First-principles data

Calculations on orthorhombic Th₂Rh₃Si₅ (space group Ibam, orthorhombic) with r2SCAN meta-GGA yield a volume of 17.2 Å³ per atom. With r2SCAN meta-GGA, we obtain for Zr5Pb3P (space group P63/mcm) a density of 9.32 g/cm³, an energy above competing phases of -61 meV/atom, a cohesive energy of 5.20 eV/atom and a states at Fermi level of 0.48 per eV per atom. Calculations on orthorhombic LiGdRh₄B₄ (space group F222, orthorhombic) with r2SCAN meta-GGA yield a net moment of 0.00 μB per atom. Calculations on Bi3O4Br (space group P4/mmm) with r2SCAN+rVV10 yield a net moment of 0.00 μB per atom. Calculations on δ-NiIn (space group Pm3̄m, cubic) with r2SCAN meta-GGA yield a net moment of 0.00 μB per atom. With r2SCAN meta-GGA, we obtain for cubic Zr₆AuPb (space group Pm3̄, cubic) an energy of formation of -0.32 eV per atom. Calculations on triclinic Cs₂PbO₂ (space group P1̄, triclinic) with r2SCAN+rVV10 yield an energy of formation of -1.43 eV per atom. Calculations on triclinic Ba₅(Se₃)(HF₂)₂F₆ (space group P1, triclinic) (start: HSE06) with GW (G0W0@HSE06) yield a computed band gap of 3.49 eV. With r2SCAN+U, we obtain for monoclinic LiMnFeF₆ (space group P2₁, monoclinic) an energy of formation of -2.85 eV per atom. Calculations on orthorhombic InSbSe₃ (space group Pnma, orthorhombic) with r2SCAN meta-GGA yield an electronic permittivity by r2SCAN of 10.65. With r2SCAN meta-GGA, we obtain for monoclinic FeIrAs₄ (space group P2/m, monoclinic) a density of 9.24 g/cm³, an energy above competing phases of 68 meV/atom, a cohesive energy of 4.18 eV/atom and a states at Fermi level of 0.15 per eV per atom. With r2SCAN meta-GGA, we obtain for tetragonal Pt₅HgP (space group P4/mmm, tetragonal) a shear modulus of 57 GPa and a Young's modulus of 157 GPa. With r2SCAN+rVV10, we obtain for monoclinic HgZnTeCl₂ (space group P2₁/m, monoclinic) (spin-unpolarized) a volume of 28.5 Å³ per atom. Calculations on monoclinic MgBe₂Nb₂S₆ (space group Pm, monoclinic) with derived from the RPA on formation and cohesion (on PBEsol's orbitals) yield a formation energy per S atom by the RPA of -2.45 eV. With r2SCAN meta-GGA, we obtain for cubic EuScF₆ (space group Fm3̄m, cubic) (remark: the magnetic order is undecided) a largest atomic moment of 5.87 μB, a magnetisation of 0.46 T and a lead of parallel spins over the best other order of 0.0 meV per magnetic atom. With r2SCANh, we obtain for ZnBeSe2 (space group Pmc21) a computed band gap of 3.59 eV. Calculations on tetragonal YPt₂Ga₂ (space group P4/nmm, tetragonal) with r2SCAN meta-GGA yield a net moment of 0.00 μB per atom. Calculations on rock-salt SrTe with r2SCAN+rVV10 yield a density of 4.83 g/cm³, an energy above competing phases of -338 meV/atom and a cohesive energy of 4.26 eV/atom. Measurements on SrTe (Fm-3m) find a density of 4.83 g/cm³ (rock-salt) and a cohesive energy of 660 kJ/mol (heats of formation). With r2SCAN meta-GGA, we obtain for trigonal NaLiThN₂ (space group P3̄m1, trigonal) a computed band gap of 2.44 eV. Calculations on KBiS2 (space group R-3m) with HSE06+D3 yield a computed least direct gap of 2.47 eV, a density of 5.04 g/cm³ and an energy above competing phases of -77 meV/atom. As measured, KBiS2 (alloy, Fm-3m) has a band gap of 1.23 eV (diffuse reflectance). With DFT (PBE), we obtain for trigonal Na₂Ga₂Sb₂O₇ (space group P3̄, trigonal) a net moment of 0.00 μB per atom. Calculations on tetragonal Pr₂Ti₂O₃Se₂ (space group I4/mmm, tetragonal) with r2SCAN meta-GGA yield an energy of formation of -2.65 eV per atom. With G0W0 with the Bethe-Salpeter equation (from r2SCAN), we obtain for monoclinic LiAl(SO₄)₂ (space group C2/m, monoclinic) (remark: estimated for the indirect exciton, with the direct one at 8.77 eV) a computed optical gap by G0W0 and the Bethe-Salpeter equation of 8.52 eV. Calculations on YOI (space group P4/nmm) with r2SCAN meta-GGA yield a shear modulus of 19 GPa and a Young's modulus of 47 GPa.